Simulation summary

At the revPBE level, InAs (space group P63/mmc) shows a bulk modulus of 55 GPa. In the lab, InAs (F-43m) shows a bulk modulus of 58 GPa. According to r2SCAN meta-GGA, ordered Sc0.5In0.5N (space group R-3m, No. 166) has a bulk modulus of 200 GPa. According to PET-OMAD-S (machine-learned potential), TiNbN2 (space group P-6m2, No. 187) has a bulk modulus of 273 GPa. According to GGA-PBEsol, AlB2-type MoB2 has a bulk modulus of 320 GPa. Experimentally, MoB2 (P6/mmm) has a bulk modulus of 317 GPa (powder, synchrotron XRD in a diamond anvil cell to 32.1 GPa).